At the DFT (r2SCAN) level, calcite-type BO3Sc shows a degree of cancellation of the positive thermal expansivity contribution by negative-γ phonon modes at T = 300 K (r2SCAN meta-GGA) of 4 % and a mean linear thermal expansion coefficient at 300 K within the full quasi-harmonic approximation (r2SCAN) of 5.1 10⁻⁶/K. In the lab, it shows a linear thermal expansion coefficient of 9.72 10⁻⁶/K (calcite type, along c, 298 K).
According to r²SCANh, YAu8Sc7S16 (Pm) has an ε∞ of 7.63 and a lowest zone-centre optical mode frequency of 38 1/cm.
At the r²SCAN+U level, NiO5Pd4 (#66) shows a calculated Eg of 0.00 eV.
According to hybrid DFT (HSE06), Ag2HgSSe3Si (#8) has a calculated minimum direct energy gap of 1.28 eV and a calculated Eg^SOC of 1.20 eV.
According to DFT (r2SCAN), P4PdPt (#14) has a heat of formation of -0.61 eV per atom.
At the r²SCAN+rVV10 level, K6O2Se (#162) shows a mean atomic volume of 31.3 Å³ per atom.
According to DFT (r2SCAN), double perovskite Ba2ScTaO6 (Fm-3m) has a mean atomic volume of 14.0 Å³ per atom.
At the DFT (r2SCAN) level, the (0001) surface of ScAlO3 (R3c) (remark: may be polar) shows a γ_surf of 1.99 J/m^2.
At the G0W0 from r²SCAN, with spin-orbit coupling where it matters, averaged at 300 K, over all directions level, Te4TlY (#140) (start: r²SCAN, carriers: electrons) shows an average electron effective mass me* from G0W0 of 0.41 mₑ.
According to r²SCAN+rVV10, Hg2S4Sn (#121) has a magnetic moment of 0.00 μB per atom.
At the r²SCAN+rVV10 level, Cd3Cs2Te4 (#72) (temperature: 300) shows a LTC in the direction of easiest heat flow at 300 K from the phonon Boltzmann equation at the r2SCAN level of 0.58 W m-1 K-1, a directionally averaged lattice thermal conductivity κl at 300 K for a monoisotopic composition (Peierls–Boltzmann equation, r2SCAN) of 0.53 W m-1 K-1, a r2SCAN BTE 4ph share of heat-carrying phonon scattering at T = 300 K of 14.8 %, a phonon mean free path at 50% cumulative lattice thermal conductivity at 300 K (BTE, r2SCAN) of 11.9 nm, a lattice thermal conductivity along the a axis at 300 K from the Boltzmann transport equation with r2SCAN of 0.56 W m-1 K-1 and a lattice contribution to the thermal conductivity along b at 300 K (Boltzmann transport, r2SCAN meta-GGA) of 0.58 W m-1 K-1.
At the DFT (r2SCAN) level, Sc3Ti5C8 (R-3m) shows a mean atomic volume of 11.0 Å³ per atom.
According to DFT (r2SCAN), BaMg3O12TlV3 (#15) has a modulus of rigidity (G) of 48 GPa and a tensile modulus of 124 GPa.
At the r²SCAN+U level, K2O9Ti4 (#15) shows a calculated Eg of 3.66 eV. When K2O9Ti4 (C2/m) is measured, the band gap is 3.54 eV (optical absorption edge).
At the r²SCAN+rVV10 level, Cl3Er (#12) shows a mean atomic volume of 30.1 Å³ per atom.
At the r²SCAN+rVV10 level, Sr3Ag8TiNb3O13 (P-1) shows a crystal density of 6.82 g/cm^3, a formation energy with respect to competing phases of 49 meV/atom, an E_coh per atom of 5.59 eV per atom and a DOS at EF of 0.09 per eV per atom.
According to r²SCAN+U, the (31-2) surface plane of CuK5O4 (#9) has a γ_surf of 0.36 J/m^2.
According to hybrid DFT (HSE06), CuK3Si2Sn2 (#59) has a magnetic moment of 0.00 μB per atom.
At the DFT (r2SCAN) level, Ba2GeO8Ti2 (#35) (remark: without LO-TO splitting) shows a top zone-centre optical mode of 904 1/cm.
At the DFT (r2SCAN) level, AlCaLuSi2 (#62) shows a ρph(300 K) along the best-conducting direction (r2SCAN) of 23.18 μΩ-cm, a resistivity anisotropy ρ_max/ρ_min (r2SCAN) of 1.30, a ρph(77 K) from Ziman's formula with r2SCAN of 2.75 μΩ-cm, a temperature coefficient of resistivity (TCR) due to electron-phonon scattering at 300 K, calculated with r2SCAN of 0.393 % per K, a Drude mean free time of electrons at 300 K from the r2SCAN functional of 20.7 fs and a plasma energy ħω_p (r2SCAN) of 3.05 eV.
According to DFT (r2SCAN), Bi3PbTl4 (#140) has a crystal density of 10.68 g/cm^3, a formation energy with respect to competing phases of 52 meV/atom, an E_coh per atom of 2.22 eV per atom and a DOS at EF of 0.41 per eV per atom.
According to hybrid DFT (HSE06), GaNbPt (#216) has a heat of formation of -0.76 eV per atom.
According to DFT (r2SCAN), the (10-14) surface of HfZrC2 (R-3m) has a work function of 4.13 eV.
According to DFT (r2SCAN), AlBMo MAB phase has a modulus of rigidity (G) of 155 GPa and a tensile modulus of 378 GPa. In the lab, it shows a shear modulus of 151.2 GPa (layered orthorhombic AlBMo, ceramic, 300 K, resonant ultrasound spectroscopy) and a Young's modulus of 372.9 GPa (layered orthorhombic AlBMo, ceramic, 300 K, resonant ultrasound spectroscopy).
According to DFT (r2SCAN), KTl2Cl3 (Cmmm) has a magnetic moment of 0.00 μB per atom.
At the DFT (r2SCAN) level, BiLi8Na4Sn3 (#221) shows a crystal density of 3.59 g/cm^3, a formation energy with respect to competing phases of 34 meV/atom, an E_coh per atom of 2.21 eV per atom and a DOS at EF of 0.34 per eV per atom.
At the hybrid DFT (HSE06) level, Mg4Mn6NiO30Pt4Sr5 (#12) shows a calculated minimum direct energy gap of 3.02 eV.
At the DFT (r2SCAN) level, O10Ru3V2 (#136) shows a crystal density of 6.17 g/cm^3, a formation energy with respect to competing phases of 1 meV/atom, an E_coh per atom of 5.55 eV per atom and a DOS at EF of 0.27 per eV per atom.
According to r²SCAN+rVV10, the (110) surface of BaSn3S4 (Pm) (remark: perhaps lowered by a distortion) has a γ_surf of 0.44 J/m^2.
At the DFT (r2SCAN) level, CaN2O2Y3 (#12) shows a mean atomic volume of 14.2 Å³ per atom.
According to r²SCAN+DMFT at 600 K with a fixed double counting, paramagnetic, with an assumed rate for phonons, Fe4GeSe6 (#115) (double counting: fixed, bands: r2scan, kelvin: 600) has a paramagnetic DMFT Seebeck coefficient at 600 K of -4 uV/K.
At the DFT (r2SCAN) level, zinc-blende GaN (F-43m) shows a modulus of rigidity (G) of 113 GPa and a tensile modulus of 284 GPa. As measured, GaN (F-43m) has a Young's modulus of 293 GPa (film, Berkovich nanoindentation). As measured, GaN (P63mc) has a shear modulus of 118 GPa.